crystal  symmetry  system  theory  mean atomic volume [A^3/atom]  measured
WNi4  I4/m, #87  +2% uniaxial strain along [100]  BLYP  12  unstrained WNi4 (I4/m): volume 11.67 Å³/atom (diffraction)